{"compound": "Bi₂GeTeO₈", "space_group": "P1̄", "method": "DFT-HSE06", "calculated energy band gap [eV]": 4.11}
{"compound": "LaPd₂Sb₂ (112)", "space_group": "P4/nmm", "method": "DFT-r2SCAN", "workfunction [eV]": 4.12}
{"compound": "Ga₃AsS₃", "space_group": "Pc", "method": "r²SCAN+rVV10", "bulk modulus B_0 [GPa]": 49}
{"compound": "CsLi2Bi", "space_group": "R-3m", "method": "r²SCAN+rVV10", "modulus of elasticity in shear [GPa]": 6, "E-modulus [GPa]": 15}
{"compound": "InPO₄", "space_group": "I4₁/amd", "method": "DFT-r2SCAN", "calculated energy band gap [eV]": 3.98, "observed": "InPO4 (orthorhombic, Cmcm): band gap 4.5 eV"}
{"compound": "AlPO4", "space_group": "P-1", "method": "r²SCAN+U+rVV10", "average volume per atom [Å^3/atom]": 13.9, "observed": "AlPO4 (P3121): volume 12.86 Å³/atom (diffraction)"}
{"compound": "ScTc₂", "space_group": "Fd3̄m", "method": "DFT-r2SCAN", "mean E_vac for a set of vacancies [eV]": 2.59}
{"compound": "NaLi₄Mg₄Zn₅BeAl₅Te₂₀ (122)", "space_group": "I4̄", "method": "DFT-r2SCAN", "E_surf [J m-2]": 0.36}
{"compound": "Tb2Se3", "space_group": "Fddd", "method": "DFT-r2SCAN", "average volume per atom [Å^3/atom]": 29.3}
{"compound": "RuSn₄Te₂", "space_group": "P3̄m1", "method": "DFT-PBEsol", "net magnetic moment μ [μB/atom]": 0.00}
{"compound": "TaCoB", "space_group": "Pnma", "system": "(201) surface", "method": "DFT-r2SCAN", "E_surf [J m-2]": 3.33}
{"compound": "Ni6Ge3Sb", "space_group": "C2", "method": "DFT-r2SCAN", "average volume per atom [Å^3/atom]": 13.1}
{"compound": "Mg₂₄Pt₁₆Zn₉", "space_group": "R3m", "system": "neutral platinum vacancy, Pt-rich regime", "method": "DFT-PBEsol", "formation enthalpy [eV]": 0.12}
{"compound": "BaZn₂As₂", "space_group": "P3̄m1", "method": "DFT-r2SCAN", "average volume per atom [Å^3/atom]": 24.1, "observed": "BaZn2As2 (Pnma): volume 23.19 Å³/atom (diffraction)"}
{"compound": "GaOF", "space_group": "Pmmn", "method": "G0W0 from r²SCAN", "calculated E_g^G₀W₀ [eV]": 6.18}
{"compound": "Lu₂Se₃", "space_group": "Fddd", "method": "DFT-r2SCAN", "average volume per atom [Å^3/atom]": 27.1}
{"compound": "antiperovskite Ca3SnO", "space_group": "Pm-3m", "method": "DFT-HSE06", "calculated energy band gap [eV]": 0.35}
{"compound": "TiS", "space_group": "P-6m2", "method": "DFT-r2SCAN", "theoretical density [g cm⁻³]": 4.47, "E_compound − E_competing phases [meV per atom]": -125, "cohesive energy [eV per atom]": 5.45, "total DOS at the Fermi energy [per eV per atom]": 0.15, "observed": "TiS (rhombohedral, high temperature form): density 4.5 g/cm³"}
{"compound": "LiSrCaAlO₄", "space_group": "P2₁", "method": "r²SCAN+rVV10", "net magnetic moment μ [μB/atom]": 0.00}
{"compound": "Ba4Zn5As4O3", "space_group": "C2221", "method": "r²SCAN+rVV10", "bulk modulus B_0 [GPa]": 59}
{"compound": "NdP2", "space_group": "P21/c", "system": "(101) surface", "method": "DFT-r2SCAN", "E_surf [J m-2]": 0.74}
{"compound": "IrSiAsP", "space_group": "P2₁/c", "method": "DFT-r2SCAN", "theoretical density [g cm⁻³]": 8.10, "cohesive energy [eV per atom]": 4.94}
{"compound": "InGaS3", "space_group": "R3m", "method": "DFT-HSE06", "calculated E_g^dir [eV]": 2.04, "observed": "InGaS3 (P61): band gap 2.73 eV (imaging spectroscopic ellipsometry)"}
{"compound": "Sr₆Ga₂O₈(NH₂)F (100)", "space_group": "C2", "method": "DFT-r2SCAN", "ionization potential (IP) [eV]": 3.79}